Calculations on Cr3NbHf2N6 (P3m1) (at 5 GPa) with HSEsol yield a calculated E_gap of 0.0 eV.
With DFT-PBEsol, we obtain for AgCu (No. 166) (ε_[0001] = -0.75%, uniaxial) a calculated E_gap of 0.0 eV.
In the lab, BiNbO4 (P-1) shows an optical gap of 3.36 eV (at an unstated temperature, by diffuse reflectance, on a polycrystal). Calculations on BiNbO₄ (No. 2) ((010) plane strained biaxially by +1%) with r2SCAN0 yield a calculated E_gap of 4.9 eV.
With GW (G0W0 from HSE06), we obtain for Ga2In4P5As (P3m1) a calculated E_gap of 1.1 eV.
Calculations on Lu₆In₂N (No. 225) (same cell size and shape as Sc₆In₂N) with DFT-PBEsol yield a calculated E_gap of 0.0 eV.
With DFT-PBEsol, we obtain for NbCrIr₆ (No. 123) a calculated E_gap of 0.0 eV.
Calculations on Zr4C2AsSe (P-6m2) (on the lattice of Ti4C2AsSe) with DFT-HSE06 yield a calculated E_gap of 0.0 eV.
With DFT-HSE06, we obtain for Ag₂O₃ (No. 43) a calculated E_gap of 1.9 eV.
Calculations on Ga₂AlN₂P (No. 44) with DFT-HSE06 yield a calculated E_gap of 1.1 eV.
Calculations on Cs₂Na₂HfSe₄ (No. 21) with PBE0 yield a calculated E_gap of 4.1 eV.
As measured, Sr4Ti3O10 (I4/mmm) has a band gap of 3.39 eV (film, 49.3 nm, in the basal plane, ellipsometry and reflectivity). Calculations on Sr4Ti3O10 (I4/mmm) with rMS-RPBEl yield a calculated E_gap of 2.2 eV.
Calculations on SrCa₂MoN₄ (No. 31) (at a pressure of 2 GPa) with DFT-HSE06 yield a calculated E_gap of 3.7 eV.